PBEsol gives Al2Te3 [I41md] a mean atomic volume of 34.6 Å3/atom.

PBEsol predicts that tetragonal CrCoPt6 [P4mm, tetragonal] ((001) in-plane biaxial strain of -1%) has a mean atomic volume of 14.1 Å3/atom.

SevenNet-l3i5+D3(BJ) (machine-learned potential) gives tetragonal NaBiSn2O6 [P4/mmm, tetragonal] a mean atomic volume of 13.3 Å3/atom.

r2SCAN predicts that tetragonal Ba2UCuO6 [I4/mmm, tetragonal] has a mean atomic volume of 14.9 Å3/atom.

PBEsol gives monoclinic Ag2CdSiSe3Te [Cm, monoclinic] (under 1 GPa) a mean atomic volume of 25.8 Å3/atom.

PBEsol gives monoclinic MgAgAlSe3 [Cm, monoclinic] (-3% uniaxial deformation along [010]) a mean atomic volume of 24.6 Å3/atom.

r2SCAN gives HfNbO4 [I-4m2] a mean atomic volume of 13.5 Å3/atom.

MACE-MPA-0 (machine-learned potential) predicts that hexagonal Sc3CuGa3Ge2 [P-62m, hexagonal] has a mean atomic volume of 17.3 Å3/atom.

r2SCAN predicts that rhombohedral TaNb2W4Ru [R-3m, rhombohedral] has a mean atomic volume of 16.3 Å3/atom.

PET-OMat-S (machine-learned potential) predicts that trigonal Ga2B2As3Sb [P3m1, trigonal] has a mean atomic volume of 19.7 Å3/atom.

MACE-MPA-0 (machine-learned potential) predicts that hexagonal FeCd2Al3Ga3 [P-62m, hexagonal] has a mean atomic volume of 17.5 Å3/atom.

PBEsol gives MnGe2 [P4/mmm] (spins alternating (100) planes) a mean atomic volume of 14.4 Å3/atom.

As measured, BiNbO4 (P-1) has a volume of 13.55 Å³/atom (diffraction). HSE06 predicts that monoclinic BiNbO4 [C2/c, monoclinic] has a mean atomic volume of 13.1 Å3/atom.

PBEsol gives rhombohedral Ba6Pt5O15 [R32, rhombohedral] a mean atomic volume of 15.3 Å3/atom.

Experimentally, unstrained USiS (P4/nmm) has a volume of 19.59 Å³/atom (diffraction). PET-OMat-S (machine-learned potential) gives tetragonal USiS [P4/nmm, tetragonal] ((001) in-plane biaxial strain of +2.4%) a mean atomic volume of 19.5 Å3/atom.

r2SCAN+rVV10 gives cubic Sr6Ga2O [Fm-3m, cubic] a mean atomic volume of 31.6 Å3/atom.

SOGGA gives Ga2Al6N6AsP [Cm] (+2% uniaxial strain along [100]) a mean atomic volume of 13.0 Å3/atom.

r2SCAN predicts that cubic CoN [F-43m, cubic] has a mean atomic volume of 9.4 Å3/atom.

LDA gives orthorhombic W2RuPt [Pmmm, orthorhombic] a mean atomic volume of 14.5 Å3/atom.

EAM (force field) predicts that Ti2CoAl3 [P63/mmc] (remark: doubtful: it relaxed to a cell whose proportions differ from the given one's by over 8%) has a mean atomic volume of 16.0 Å3/atom.

PBEsol predicts that orthorhombic In4N2PAs [Pmm2, orthorhombic] (under 1.5 GPa) has a mean atomic volume of 20.2 Å3/atom.

Experiment gives unstrained Mn2AlB2 (Cmmm) a volume of 9.35 Å³/atom (diffraction). HSE06 gives Mn2AlB2 MAB phase [Cmmm, orthorhombic] (+2% uniaxial deformation along [001]) a mean atomic volume of 8.9 Å3/atom.

r2SCAN+rVV10 predicts that Ge4SSe3 [Pm] (+1% uniaxial strain along [010]) has a mean atomic volume of 23.1 Å3/atom.

SCAN gives WRu [P4/nmm] a mean atomic volume of 14.4 Å3/atom.